PET-MAD-S 1.6+D3(BJ) (machine-learned potential) run on BaZnAsF (No. 129) finished: C44 = 37.11 GPa, VRH Poisson's ratio = 0.255, vL (polycrystal) = 4.034 km/s, transverse elastic wave velocity in the polycrystal = 2.313 km/s, Debye temperature (elastic) = 277.0 K [measured: Debye temperature 292 K (polycrystal, calorimetric, T^3 term of the low-temperature specific heat)]
MACE-MPA-0 (machine-learned potential) run on Al3AsS3 (No. 160) finished: C44 = 18.13 GPa, VRH Poisson's ratio = 0.323, vL (polycrystal) = 4.303 km/s, transverse elastic wave velocity in the polycrystal = 2.199 km/s, Debye temperature (elastic) = 268.1 K
GGA-PBEsol run on YCd3 (Fm-3m) finished: C44 = 41.47 GPa, VRH Poisson's ratio = 0.329, vL (polycrystal) = 3.597 km/s, transverse elastic wave velocity in the polycrystal = 1.816 km/s, Debye temperature (elastic) = 216.7 K
LDA run on ordered In0.5Ga0.5Sb (No. 156) (remark: doubtful) finished: C44 = 21.60 GPa, VRH Poisson's ratio = 0.278, theoretical Vickers hardness (Hv, empirical model) = 3.907 GPa, vL (polycrystal) = 3.816 km/s, transverse elastic wave velocity in the polycrystal = 2.116 km/s, Debye temperature (elastic) = 224.0 K
Stillinger-Weber (force field) run on Cd6S3Se2Te (No. 156) finished: C44 = 30.16 GPa
MACE-MPA-0 (machine-learned potential) run on copper bismuth oxide CuBiO2 (No. 99) finished: C44 = 8.78 GPa
PET-MAD-S 1.6 (machine-learned potential) run on ordered LiBa0.5Sr0.5H3 (No. 123) finished: C44 = 48.84 GPa
SevenNet-0 (machine-learned potential) run on Cs4AsF (No. 166) (remark: doubtful: it relaxed to a cell whose proportions differ from the given one's by over 8%) finished: C44 = 19.84 GPa
EAM (force field) run on CoNiCu intermetallic (No. 156) finished: C44 = 60.01 GPa, VRH Poisson's ratio = 0.302, vL (polycrystal) = 5.281 km/s, transverse elastic wave velocity in the polycrystal = 2.810 km/s, Debye temperature (elastic) = 417.1 K
PET-OMAD-S (machine-learned potential) run on CdZn5Te6 (P3m1) finished: C44 = 18.48 GPa
BLYP run on half-Heusler NbFeBi finished: C44 = 26.95 GPa, VRH Poisson's ratio = 0.348, vL (polycrystal) = 4.265 km/s, transverse elastic wave velocity in the polycrystal = 2.057 km/s, Debye temperature (elastic) = 254.7 K
MACE-MPA-0 (machine-learned potential) run on InB2AlN4 (P-4m2) finished: C44 = 112.0 GPa, VRH Poisson's ratio = 0.287, vL (polycrystal) = 8.604 km/s, transverse elastic wave velocity in the polycrystal = 4.700 km/s, Debye temperature (elastic) = 746.1 K
SevenNet-0 (machine-learned potential) run on ScInN2 (P3m1) finished: C44 = 42.29 GPa
PET-MAD-S 1.6 (machine-learned potential) run on ordered Cd0.5Zn0.5S (No. 115) finished: C44 = 31.95 GPa, VRH Poisson's ratio = 0.348, vL (polycrystal) = 4.644 km/s, transverse elastic wave velocity in the polycrystal = 2.244 km/s, Debye temperature (elastic) = 266.8 K
rigid-ion Morse (force field) run on ordered Mg0.5Zn0.5GeO3 (No. 146) finished: C44 = 59.97 GPa, VRH Poisson's ratio = 0.295, vL (polycrystal) = 7.432 km/s, transverse elastic wave velocity in the polycrystal = 4.004 km/s, Debye temperature (elastic) = 621.4 K
LDA run on wurtzite CdS (P63mc) finished: C44 = 15.61 GPa, VRH Poisson's ratio = 0.376, vL (polycrystal) = 4.268 km/s, transverse elastic wave velocity in the polycrystal = 1.900 km/s, Debye temperature (elastic) = 221.3 K [measured: C44 14.87 GPa (hexagonal, single crystal, 298 K), Poisson's ratio 0.38 (hexagonal, 293 K, polycrystal average from single-crystal data), longitudinal speed of sound 4.47 km/s, transverse speed of sound 1800 m/s, or 1.8 km/s (hexagonal, point group 6mm, single crystal, shear mode), Debye temperature 219.32 K (wurtzite, from elastic constants)]
LDA run on yttrium scandium nitride YSc2N3 (No. 164) (remark: doubtful) finished: C44 = 159.8 GPa, VRH Poisson's ratio = 0.202, vL (polycrystal) = 8.996 km/s, transverse elastic wave velocity in the polycrystal = 5.497 km/s, Debye temperature (elastic) = 791.2 K
MACE-MPA-0 (machine-learned potential) run on indium gallium oxide InGaO3 (No. 161), in the BiGaO3 lattice finished: C44 = 19.62 GPa, VRH Poisson's ratio = 0.313, vL (polycrystal) = 4.367 km/s, transverse elastic wave velocity in the polycrystal = 2.277 km/s, Debye temperature (elastic) = 325.6 K
PET-MAD-S 1.6 (machine-learned potential) run on trigonal Se (P3121) finished: C44 = 7.28 GPa, VRH Poisson's ratio = 0.250 [measured: C44 14.8 GPa (trigonal, single crystal, 298 K), Poisson's ratio 0.27 (from measured elastic constants, ultrasonic)]
MACE-MPA-0 (machine-learned potential) run on zirconium niobium nitride ZrNbN2 (No. 123) finished: C44 = 58.41 GPa, VRH Poisson's ratio = 0.354, vL (polycrystal) = 7.430 km/s, transverse elastic wave velocity in the polycrystal = 3.535 km/s, Debye temperature (elastic) = 522.4 K
MACE-MPA-0 (machine-learned potential) run on magnesium titanium tin oxide Mg2TiSnO6 (No. 146) finished: C44 = 65.99 GPa, VRH Poisson's ratio = 0.289, vL (polycrystal) = 7.420 km/s, transverse elastic wave velocity in the polycrystal = 4.042 km/s, Debye temperature (elastic) = 599.8 K
AM05 run on δ-NbN finished: C44 = 78.71 GPa, VRH Poisson's ratio = 0.320, vL (polycrystal) = 7.896 km/s, transverse elastic wave velocity in the polycrystal = 4.063 km/s, Debye temperature (elastic) = 615.0 K [measured: C44 117 GPa (295 K, neutron scattering), Poisson's ratio 0.26 (sound velocity), Debye temperature 363 K (calorimetric, heat capacity); NbN (hexagonal epsilon-NbN, P63/mmc): longitudinal speed of sound 8.77 km/s (ceramic, 300 K, ultrasonic interferometry), transverse speed of sound 4.91 km/s (ceramic, 300 K, ultrasonic interferometry)]
GFN1-xTB (tight binding) run on InGa3P4 (P3m1) finished: C44 = 29.63 GPa, VRH Poisson's ratio = 0.286, theoretical Vickers hardness (Hv, empirical model) = 5.411 GPa, vL (polycrystal) = 5.455 km/s, transverse elastic wave velocity in the polycrystal = 2.988 km/s, Debye temperature (elastic) = 347.9 K
GGA-PBEsol run on Ga2AlNAs2 (No. 119) finished: C44 = 54.74 GPa, VRH Poisson's ratio = 0.282, theoretical Vickers hardness (Hv, empirical model) = 6.965 GPa, vL (polycrystal) = 5.534 km/s, transverse elastic wave velocity in the polycrystal = 3.048 km/s, Debye temperature (elastic) = 383.0 K